Computed values

Calculations on BaLuO6I (P312) (+1% biaxial strain in the (0001) plane) with DFT (r2SCAN) yield a volume of 16.7 Å³ per atom. Calculations on Ca2Ta2O7 (Fd-3m) (at 7.5 GPa) with hybrid DFT (HSE06) yield a computed smallest direct gap of 3.811 eV. Calculations on palladium germanide (PdGe2) (No. 58) with hybrid DFT (HSE06) yield a lowest optical phonon at the zone centre (negative if imaginary) of 54.15 cm⁻¹. With r2SCAN+D3(BJ)-ATM, we obtain for Ruddlesden-Popper Sr2TiO4 (I4/mmm) a static permittivity of 52.7. As measured, Sr2TiO4 (I4/mmm) has a static permittivity of 37.4 (Ruddlesden-Popper n=1, ceramic, 300 K, dielectric measurement). Calculations on ScAsSe (I4/mmm) with PET-OMat-S (machine-learned potential) yield an elastic constant C44 of 37.74 GPa, a Poisson's ratio (Hill average) of 0.234, a longitudinal speed of sound in a polycrystal of 5.116 km/s, a transverse speed of sound in a polycrystal of 3.013 km/s and an elastic Debye temperature of 366.6 K. Calculations on beryllium zinc telluride (Be3Zn2Te5) (No. 160) with DFT (r2SCAN) (remark: without LO-TO splitting) yield a top optical phonon of 490 cm⁻¹. With DFT (r2SCAN), we obtain for CsPbBr3 (I4/mcm) (-0.8% biaxial strain in the (110) plane) a lattice constant a of 8.209 Å, a lattice constant c of 11.96 Å, a density of 4.780 g/cm³, a mean distance to the nearest neighbour of 3.129 Å, a shortest distance from Pb to its first shell of neighbours of 2.977 Å and a longest distance from Pb to its first shell of neighbours of 3.002 Å. Experiment gives unstrained CsPbBr3 (orthorhombic, Pnma) a density of 4.87 g/cm³ (300 K). Calculations on K2HgSiSe4 (No. 121) (-1.2% uniaxial strain parallel to [001]) with DFT (PBEsol) (remark: without LO-TO splitting) yield a top optical phonon of 390 cm⁻¹. Calculations on MoIr2Cu intermetallic (No. 123) with rev-vdW-DF2 yield an energy of formation of -0.11 eV per atom. With rVV10, we obtain for diarsenic trisulfide (As2S3) (No. 62) a density of 3.606 g/cm³, a mean distance to the nearest neighbour of 2.337 Å, a lattice constant a of 11.38 Å, a lattice constant b of 3.630 Å, a lattice constant c of 10.96 Å and a mean distance from the As site to its first shell of neighbours of 2.506 Å. Experiment gives As2S3 (phase not stated) a density of 3.43 g/cm³ (300 K). Calculations on sodium rhodium fluoride (NaRhF6) (No. 148) with SevenNet-0 (machine-learned potential) (remark: doubtful: it relaxed to a cell whose proportions differ from the given one's by over 8%) yield a bulk modulus of 7 GPa. With PET-MAD-S 1.6 (machine-learned potential), we obtain for Mg4Zn4S5Se3 (No. 156) an elastic constant C44 of 18.79 GPa, a Poisson's ratio (Hill average) of 0.324, a longitudinal speed of sound in a polycrystal of 5.110 km/s, a transverse speed of sound in a polycrystal of 2.610 km/s and an elastic Debye temperature of 309.1 K. With DFT (r2SCAN), we obtain for cesium potassium zinc arsenide (Cs2K2ZnAs2) (No. 166) (remark: without LO-TO splitting) a top optical phonon of 324 cm⁻¹. Calculations on indium chromium nickel oxide (In3Cr2NiO6) (No. 12) with DFT (r2SCAN) (remark: not the ground state) yield a volume of 12.5 Å³ per atom. With PET-OMat-S (machine-learned potential), we obtain for HfTi2Zn3 (P-3m1) (remark: without LO-TO splitting) a top optical phonon of 259 cm⁻¹. With DFT (r2SCAN), we obtain for manganese(II) orthovanadate (Mn3V2O8) (No. 2) (remark: without LO-TO splitting) a top optical phonon of 846 cm⁻¹. Calculations on cesium silver telluride (Cs3AgTe) (No. 176) (-0.5% uniaxial strain parallel to [0001]) with DFT (PBEsol) yield an energy relative to the unstrained cell of 0.119 meV/atom and a uniaxial stress, positive in tension of -0.141 GPa. With HSE06+D3(BJ), we obtain for In3Ga3S3TeSe2 (No. 157) a mean electron mass of 0.16 electron masses. Calculations on Mg2In2S2Se3 (P-3m1) with r2SCAN+D3(BJ) yield a lowest optical phonon at the zone centre (negative if imaginary) of 25.39 cm⁻¹. With hybrid DFT (HSE06), we obtain for MgPd5 intermetallic (No. 65) (-1.2% (001) biaxial strain) a computed band gap of 0.00 eV. Calculations on MoPt2-type VPt2 (No. 71) with hybrid DFT (HSE06) yield a density of states within about 0.2 eV of the Fermi level of 0.488 states/eV per atom and a mean Fermi velocity of 6.576 10⁵ m/s. Calculations on silicon monophosphide (SiP) (No. 164) (+2% (0001) biaxial strain) with r2SCAN+D3(BJ) yield a lattice constant a of 3.590 Å, a lattice constant c of 7.467 Å, a density of 2.353 g/cm³, a mean distance to the nearest neighbour of 2.280 Å, a shortest distance from P to its first shell of neighbours of 2.280 Å and a longest distance from P to its first shell of neighbours of 2.280 Å. In the lab, unstrained SiP (Cmc21) shows a density of 2.4 g/cm³ (powder). Calculations on zinc hafnium nitride (ZnHfN2) (No. 122) (+1.6% (001) biaxial strain) with r2SCAN+D3(BJ) yield a lowest optical phonon at the zone centre (negative if imaginary) of 141.3 cm⁻¹, a mean electronic relative permittivity of 6.249, a long-wavelength refractive index (mean over directions) of 2.500 and a birefringence (extraordinary less ordinary index) of 0.023. Calculations on magnesium cadmium oxide (MgCd4O5) (No. 82) with PBEsol0+SOC yield a bulk modulus of 119 GPa. With MS2, we obtain for Ca2AuP (Fm-3m) a hole mass (harmonic mean over directions) of 0.100 m_e. With DFT (r2SCAN), we obtain for MgGeP2O8 (C2/m) a density of 3.796 g/cm³, a mean distance to the nearest neighbour of 1.591 Å, a lattice constant a of 7.676 Å, a lattice constant b of 5.141 Å, a lattice constant c of 6.362 Å and a β of the conventional cell of 91.10 °. With DFT (r2SCAN), we obtain for barium lanthanum nitride (BaLaN) (No. 129) an energy of formation of -0.87 eV per atom. With DFT (PBEsol), we obtain for Ti2ZnAl3 intermetallic (No. 166) an energy of formation of -0.35 eV per atom. Calculations on nickel rhodium fluoride (NiRhF6) (No. 148) (+2.4% (0001) biaxial strain) with DFT (r2SCAN) yield a net moment of 0.38 μB per atom. With DFT (LDA), we obtain for barium calcium lead selenide (Ba2CaPbSe4) (No. 10) a volume of 30.0 Å³ per atom. Calculations on KBaLaWO6 (No. 216) with DFT (r2SCAN) yield a computed band gap of 2.98 eV. With OFR2, we obtain for fluorite-type PtSn2 (-1% (111) biaxial strain) a volume of 22.3 Å³ per atom. Experiment gives unstrained PtSn2 (Fm-3m) a volume of 22.25 Å³/atom (diffraction).